Simulation summary

| Formula | Symmetry | System | Method | Remark | Result | experiment |
|---|---|---|---|---|---|---|
| Ge₃C | #160 | neutral germanium vacancy (next to 1 C), 28-atom cell, Ge-rich | LDA | doubtful: it includes the strain energy of another functional's geometry | ΔE_f 0.2 eV | - |
| TaNb3V2C6 | C2/m | (100) surface, 9.2 Å film | r²SCAN | - | density of states N(E) averaged over approximately E_F ± 0.2 eV 0.416 states/eV per atom | - |
| zinc-blende silicon carbide | - | - | rVV10 | - | cell volume per atom 11 Å^3/atom | volume = 10.35 Å³/atom (diffraction) |
| Ti₂Hf₂CN₃ | #160 | neutral carbon vacancy, 32-atom cell, from the pure elements | GGA-PBEsol | - | ΔE_f 1.5 eV | - |
| gallium arsenide | - | neutral gallium vacancy, 32-atom cell | RPBE | doubtful: the moment doesn't fit the electron count, so bands are partly filled on this k-mesh | total spin magnetic moment of the cell 1.846 μB; maximum local spin moment 0.202 μB | - |
| Ge₃Si₃N₈ | #5 | carbon-on-nitrogen substitution (site 2 of 4), 1 in 16 | MACE-MPA-0+D3(BJ) (machine-learned potential) | - | substitution energy E_sub 2.5 eV | - |
| BiSbSeTe₂ | #160 | - | PET-OMAD-S (machine-learned potential) | doubtful: it includes the strain energy of another functional's geometry | formation energy from the elements -0.2 eV atom⁻¹ | - |
| Ga₄TeSeS₂ | #156 | neutral tellurium on the gallium site (site 4 of 4), 32-atom cell | r²SCAN+D3(BJ) | doubtful | total spin magnetic moment of the cell 0.998 μB | - |
| PdAu | R-3m | Zn substituting for Au, 1 in 16 | GGA-PBE | doubtful: it includes the strain energy of another functional's geometry | substitution energy E_sub -1.3 eV | - |
| GaInSSe | #160 | - | PET-OMat-S+D3(BJ) (machine-learned potential) | - | C44 8.52 GPa; Poisson's ratio (Hill) 0.261 | - |
| CuPd₃ | #139 | neutral palladium vacancy (site 1 of 2), 32-atom cell | LDA | doubtful | density of states N(E) averaged over approximately E_F ± 0.4 eV 1.036 states/eV per atom | - |
| rock-salt yttrium bismuthide(001) slab | - | 9.5 Å film | GGA-PBEsol | doubtful: it includes the strain energy of another functional's geometry | surface energy σ 0.6 J m⁻² | - |
| Zr₂Hf₂C₃ | #160 | chlorine-on-carbon substitution (site 3 of 3), 16.7% Cl | GGA-PBEsol | - | a-axis lattice constant 3.299 angstrom; c 33.80 angstrom; average nearest-neighbor distance at the 6-coordinate dopant site 2.865 angstrom; per-atom volume change ΔV/V_0 6.445 % | - |
| Pb3SnTi2O9 | P1 | neutral Pb vacancy (3-fold site), 45-atom cell, from the pure elements | GGA-PBE | doubtful: it includes the strain energy of another functional's geometry | ΔE_f 3.9 eV | - |
| In | Im-3m | (110) surface, 10.7 Å film | MACE-MPA-0 (machine-learned potential) | - | surface energy σ 0.3 J m⁻² | In (I4/mmm): mean surface energy = 0.674 J/m² (high temperature, near melting point) |
| Cd₃SSeTe(010) slab | #44 | 4.4 Å film | GGA-PBE | - | average distance from each atom to its closest neighbor 2.577 angstrom; slab thickness between the outermost nuclei 4.262 angstrom; minimum interatomic distance 2.465 angstrom | - |